Experimentally, unstrained BP (F-43m) has a band gap of 2.0 eV (300 K). cubic BP (uniaxial [111] strain of -4.5%, laterally clamped) was studied in HSE06@PBE, where its calculated band-gap energy equals 1.4 eV.

In experiments on BN (phase not stated), the band gap is 6.0 eV. Within GW (G0W0@PBEsol), BN in Fmm2, No. 42 is found to have a calculated band-gap energy of 4.9 eV.

Li2HOCl in Pnma, No. 62 (ε_biax = +1.2% in the (001) plane) was studied in HSE06@PBE, where its calculated band-gap energy equals 6.9 eV.

An isolated sheet of SnSeS (under an in-plane biaxial strain of +1.5%) was studied in r2SCAN+D3(BJ)-ATM, where its calculated band-gap energy equals 1.3 eV.

When ZnTe (F-43m) is measured, the band gap is 2.26 eV (bulk). Within GW (G0W0@PBE), ZnTe (zinc telluride) is found to have a calculated band-gap energy of 2.0 eV.

Ga4TeSe3 in P3m1 (+1.5% shear strain between [1-100] and [0001]) was studied in HSE06@PBE, where its calculated band-gap energy equals 1.1 eV.

GeSi2O6 in C222, No. 21 (uniaxial strain ε = -1% along [100]) was studied in DFT-PBE, where its calculated band-gap energy equals 4.7 eV.

Within GW (G0W0@PBE), cubic SrF2 in Fm-3m, No. 225 (ε_biax = -0.5% in the (110) plane) is found to have a calculated band-gap energy of 10.2 eV.

In experiments on Ga0.2Al0.8Sb (alloy, F-43m), the band gap is 1.49 eV (300 K, cast ingot, p-type 8.6e17 to 2.8e18 cm-3, optical). ordered Ga0.2Al0.8Sb in Imm2, No. 44 (uniaxial strain ε = +1% along [010]) was studied in r2SCAN+rVV10, where its calculated band-gap energy equals 1.2 eV.

Within DFT-PBE, MoCoNiSi3 (molybdenum cobalt nickel silicide) in R3m, No. 160 is found to have a calculated band-gap energy of 0.0 eV.

Within HSE06@PBE, InAu7O4 (indium gold oxide) in C2/m, No. 12 (ε_biax = +1% in the (100) plane) is found to have a calculated band-gap energy of 1.1 eV.

Measurements on Mg2SiO4 (forsterite, Pnma) find a band gap of 7.8 eV. Mg2SiO4 in P-3m1, No. 164 was studied in HSE06@PBE, where its calculated band-gap energy equals 6.6 eV.

Pb2Hg2SeTe3 in Cm, No. 8 (uniaxial strain ε = +2.4% along [010]) was studied in DFT-PBEsol, where its calculated band-gap energy equals 0.5 eV.

Within DFT-PBE, Ti3V3GeSi2 in P-62m is found to have a calculated band-gap energy of 0.0 eV.

Within LAK, CrMnPGe in Cm, No. 8 (uniaxial [100] strain of -3%, laterally clamped) (remark: doubtful) is found to have a calculated band-gap energy of 0.0 eV.

Within GW (G0W0@PBE), NaMgAs (sodium magnesium arsenide) in P4/nmm, No. 129 (ε_biax = +2.4% in the (001) plane) is found to have a calculated band-gap energy of 1.5 eV.

Within DFT-PBE, TiNb4C2N3 in R3m, No. 160 is found to have a calculated band-gap energy of 0.0 eV.

Within DFT-PBEsol, Sr2TiNbO6 (strontium titanium niobium oxide) in P4/mmm, No. 123 (under 9 GPa pressure) is found to have a calculated band-gap energy of 0.0 eV.

In the lab, BiOI (P4/nmm) shows a band gap of 1.86 eV. tetragonal BiOI in P4/nmm was studied in HSE06@PBE, where its calculated band-gap energy equals 2.3 eV.

In the lab, Si0.5Ge0.5 (alloy, amorphous) shows an optical gap of 1.45 eV (film, hydrogenated a-Si,Ge:H, about 50 at.% Ge, glow discharge, Tauc plot). Within DFT-PBEsol, ordered Si0.5Ge0.5 in Pmma, No. 51 is found to have a calculated band-gap energy of 0.3 eV.

NiAs-type FeTe (uniaxial strain ε = -1% along [0001]) was studied in DFT (LDA), where its calculated band-gap energy equals 0.0 eV.

GeBiSb3Te7 in P3m1, No. 156 ((0001)-plane biaxial strain: +3%, cell clamped out of plane) was studied in HSE06@PBE (remark: doubtful: the step to a band edge, which was taken from another method's bands, may not hold here), where its calculated band-gap energy equals 0.4 eV.

Within DFT-PBEsol, Cu4SnSiO8 in I-4, No. 82 is found to have a calculated band-gap energy of 0.0 eV.

Within DFT (LDA), InAuO (indium gold oxide) in Cmme, No. 67 is found to have a calculated band-gap energy of 0.0 eV.

As measured, TlInSe2 (I4/mcm) has a band gap of 1.22 eV (single crystal, 300 K, indirect). Within DFT-HSE06, tetragonal TlInSe2 is found to have a calculated band-gap energy of 1.2 eV.

Within DFT-PBE, TaSbO5 in I4mm (at 20 GPa) (remark: doubtful) is found to have a calculated band-gap energy of 1.5 eV.

Measurements on LiNbO3 (trigonal, R3c) find a band gap of 4.0 eV. Within DFT (LDA), paraelectric LiNbO3 is found to have a calculated band-gap energy of 2.4 eV.

Within B3LYP, InGaSeTe in R3m (+1.5% biaxial strain in the (0001) plane) (remark: doubtful: the step to a band edge, which was taken from another method's bands, may not hold here) is found to have a calculated band-gap energy of 0.3 eV.

Ta2SnS6 (tantalum tin sulfide) in C2/m, No. 12 was studied in DFT-PBE, where its calculated band-gap energy equals 0.0 eV.

Within HSE06@PBE, Sr2YSbO6 in Fm-3m, No. 225 is found to have a calculated band-gap energy of 5.5 eV.

Within PBEsol0, NaInW2O8 in P2 is found to have a calculated band-gap energy of 5.3 eV.

MgNiCr4O8 (magnesium nickel chromium oxide) in F-43m, No. 216 (ε_biax = +1.2% in the (111) plane) was studied in DFT-PBEsol, where its calculated band-gap energy equals 0.0 eV.